First-principles data

1. As$_2$MnPdSr(100) surface in No. 119, 6.2 Å thin film: DFT-r2SCAN (remark: doubtful) surface energy 1.1 J/m²
2. BMg$_2$ in No. 12, B-site P ($\mathrm{P_{B}}$), substituted fraction x = 1/18: DFT-PBEsol density of states within about 0.4 eV of the Fermi level 0.303 states/eV per atom
3. IrMgSc$_2$, (110) slab, with a thickness of about 9 Å, orientation given in the ordered crystal's own axes: DFT-HSE06 density of states within about 0.2 eV of the Fermi level 0.596 states/eV per atom
4. NiAs-type titanium(II) sulfide, S-site Cl ($\mathrm{Cl_{S}}$), substituted fraction x = 1/18: optB88-vdW density of states within about 0.4 eV of the Fermi level 0.674 states/eV per atom
5. Ba$_3$Pd$_4$Zn$_4$(001) surface in No. 217, 7.9 Å thin film: DFT (LDA) (remark: doubtful: it includes the strain energy of another functional's geometry) surface energy 1.0 J/m²
6. Cs$_2$SbTl(100) surface in No. 44, 11.5 Å thin film: DFT-PBEsol calculated smallest direct gap 0.195 eV
7. ordered WS$_{0.25}$Te$_{1.75}$ in No. 1, W-site Ta ($\mathrm{Ta_{W}}$) (site 1 of 4), substituted fraction x = 1/8: rVV10 (remark: doubtful: it relaxed to a cell whose proportions differ from the given one's by over 8%) substitution energy -0.9 eV
8. Au$_3$Mn(100) surface in No. 139, 6.0 Å thin film: DFT-r2SCAN surface energy 1.2 J/m²
9. AlGaPt$_2$Zr$_2$ in No. 38: DFT-PBEsol density of states within about 0.4 eV of the Fermi level 0.576 states/eV per atom
10. ordered Ta$_{0.25}$Nb$_{0.75}$Zn in No. 107: SevenNet-0 (machine-learned potential) (remark: doubtful: it relaxed to a cell whose proportions differ from the given one's by over 8%) highest zone-centre vibration of the computed cell 177.2 cm⁻¹
11. CoPTe in Pmn21, (100) surface, 5.4 Å film: DFT-PBEsol surface energy 1.2 J/m²
12. Ca5Ge3H in I4/mcm, neutral H interstitial, 36-atom cell, from the pure elements: r2SCAN+SOC (remark: doubtful: it includes the strain energy of another functional's geometry) formation energy -0.2 eV
13. Ga4NP2As in P3m1, neutral Ga interstitial, 32-atom cell, from the pure elements: PET-MAD-S 1.6 (machine-learned potential) formation energy 1.0 eV
14. NNiSiY(100) surface in No. 129, 5.4 Å thin film: MACE-MPA-0 (machine-learned potential) surface energy 1.6 J/m²
15. CsLaTe$_2$ in No. 194, neutral Te vacancy ($\mathrm{V_{Te}}$), relative to the pure elements, supercell of 32 atoms: r2SCAN+D4 formation energy 4.5 eV
16. AlSiTe in No. 166, 2D form, 2-layer stack: HISS+SOC mean electron effective mass 1.07 electron masses
17. Al$_3$As$_2$GaP$_2$(11-20) surface in No. 156, 9.8 Å thin film: DFT-PBEsol surface energy 0.8 J/m²
18. TiZr2N in C2/m: DFT-PBEsol density of states within about 0.4 eV of the Fermi level 0.743 states/eV per atom
19. Sc$_3$Sn$_2$Zr in No. 115, neutral Zr vacancy ($\mathrm{V_{Zr}}$), calculated in a cell of 24 atoms: DFT-PBEsol density of states within about 0.4 eV of the Fermi level 1.028 states/eV per atom
20. AlIr$_2$Pt$_3$ in No. 65: N12 formation energy -0.3 eV per atom
21. F$_6$PdZn in No. 148: PET-OMat-S+D3(BJ) (machine-learned potential) volume 12 Å³ per atom [observed: volume = 12.10 Å³/atom (diffraction)]
22. Ag$_3$Pt$_2$Sc$_3$ in No. 157: MS1 density of states within about 0.4 eV of the Fermi level 0.551 states/eV per atom
23. Mo$_3$S$_6$Se$_2$W in No. 44, neutral Se vacancy ($\mathrm{V_{Se}}$), relative to the pure elements, supercell of 24 atoms: r2SCAN+D3(BJ) formation energy 3.1 eV
24. EuCrO3, (001) film, about 8 Å thick, with S for the outermost O: DFT-PBEsol largest spin moment on one atom 6.375 μB
25. InSr$_3$Zn(001) surface in No. 63, 8.5 Å thin film: DFT-HSE06 density of states within about 0.2 eV of the Fermi level 0.627 states/eV per atom
26. Sn2GeSi3N8 in R3m, Sb substituting for Sn (4-fold site), 1 in 4: MACE-MPA-0 (machine-learned potential) substitution energy 2.2 eV
27. Cu2HgSnTe4 in I-42m, Re substituting for Hg, 1 in 4: DFT-PBEsol (remark: doubtful: the moment doesn't fit the electron count, so bands are partly filled on this k-mesh) net spin moment of the cell 0.614 μB, largest spin moment on one atom 0.319 μB
28. Rh2AgSe4 in I41/amd, neutral Ag-on-Rh antisite, 28-atom cell: DFT-r2SCAN mean outward shift of the defect site's first shell of neighbours 0.126 Å, largest shift of a host atom 0.146 Å
29. Heusler HfNi2Al in Fm-3m, (110) surface, 10.6 Å film: DFT-HSE06 (remark: doubtful: it includes the strain energy of another functional's geometry) surface energy 1.8 J/m²
30. Sc3Ru2PdIn3 in P-62m, (10-10) surface, 6.6 Å film: DFT-HSE06 work function 3.6 eV
31. Ag$_2$AsS$_4$Zn in No. 82, neutral Zn vacancy ($\mathrm{V_{Zn}}$), calculated in a cell of 32 atoms: DFT-PBEsol density of states within about 0.4 eV of the Fermi level 0.283 states/eV per atom
32. WMoS4 in Cmm2, sheet, 3 layers: DFT (LDA) ionization potential 5.5 eV